First-principles data

Compound & Symmetry & System & Method & Remark & Theoretical bandgap energy [eV] & experimental value \\
\hline
CuCo$_{2}$Al$_{3}$ & P4/mmm, No. 123 & - & PBEsol & - & 0.00 & - \\
Ga$_{3}$NPAs & Imm2, No. 44 & in the Al$_{3}$NPAs lattice & r2SCAN+D3(BJ) & - & 0.36 & - \\
K$_{2}$PtS$_{2}$ & Cmc2$_{1}$, No. 36 & pressure: 4 GPa & evGW0@r2SCAN & - & 3.04 & - \\
ordered CdS$_{0.25}$Se$_{0.75}$ & Pm, No. 6 & -1.6% biaxial strain parallel to (001) & evGW0@r2SCAN & - & 1.53 & - \\
Mo2N & R-3m & - & HSE06 & - & 0.00 & Mo2N (phase not stated): band gap = 0 eV (a metal, no gap) \\
ordered SnS$_{0.8}$Se$_{0.2}$ & I4/mmm, No. 139 & in the Pb$_{5}$S$_{4}$Se lattice & TM & - & 0.00 & SnS0.8Se0.2 (alloy, orthorhombic, Pnma): smallest direct gap = 1.2 eV (film, UV-Vis transmission) \\
Mg$_{2}$PbGeAs$_{4}$ & I$\bar{4}$, No. 82 & - & HSE06 & - & 0.94 & - \\
ordered In$_{1.5}$Ga$_{0.5}$O$_{3}$ & Cmc2$_{1}$, No. 36 & pressure: 12 GPa & HSE06 & - & 2.59 & - \\
thallium tin triiodide & R$\bar{3}$, No. 148 & - & HISS & - & 3.10 & - \\
hafnium orthosilicate & I4$_{1}$/amd, No. 141 & - & r2SCAN+SOC & - & 5.99 & HfSiO4 (amorphous): band gap = 6.0 eV \\
O$_8$PdPtRu$_2$ & #71 & - & LDA & - & 0.00 & - \\
cubic Th3P4-type titanium(IV) nitride & - & - & DD-RSH-CAM & - & 0.98 & Ti3N4 (phase not stated): optical gap = 0.93 eV \\
Mn$_{2}$GeSe$_{4}$ & Cmmm, No. 65 & in the Mn$_{2}$SnSe$_{4}$ lattice & HSE06 & doubtful & 0.54 & - \\
TiSn$_{3}$Se$_{8}$ & P2/m, No. 10 & uniaxial strain ε = +3.6% along [100] & LDA (VWN) & - & 0.00 & - \\
LaPd$_{2}$Al$_{3}$ & P6/mmm, No. 191 & - & PBEsol & - & 0.00 & band gap = 0 eV (a metal, no gap) \\
Ti3Te & Pm-3n & - & SCAN+rVV10 & - & 0.00 & - \\
ordered Ge$_{0.6}$Si$_{0.4}$ & R$\bar{3}$m, No. 166 & +1.5% biaxial strain parallel to (0001) & PBEsol & - & 0.27 & Ge0.6Si0.4 (alloy, amorphous): optical gap = 1.53 eV (film, hydrogenated (about 10 at.% H), E04 gap (absorption 10^4 cm-1), photothermal deflection spectroscopy) \\
HfMoSn$_{2}$S$_{8}$ & C2/m, No. 12 & (010) in-plane biaxial strain of +1.5%, no out-of-plane cell relaxation & optB88-vdW & - & 0.00 & - \\
NbIrNiAl & F-43m & - & HSE06 & - & 0.00 & - \\
double perovskite strontium aluminum tantalate & Fm$\bar{3}$m, No. 225 & pressure: 2 GPa & LDA & - & 3.67 & - \\
ordered Zr$_{0.5}$Ti$_{0.5}$Br$_{4}$ & P2, No. 3 & in the HfZrBr$_{8}$ lattice & HSE06+D3 & - & 3.12 & - \\
CsLiMnTe$_{2}$ & I$\bar{4}$m2, No. 119 & -0.8% biaxial strain parallel to (001) & HSE06 & not the ground state & 2.23 & - \\
Ta2Ti3C2N3 & P3m1 & - & HSE06 & - & 0.00 & - \\
CsBaBr$_{3}$ & Pnma, No. 62 & - & HSE06 & - & 5.52 & - \\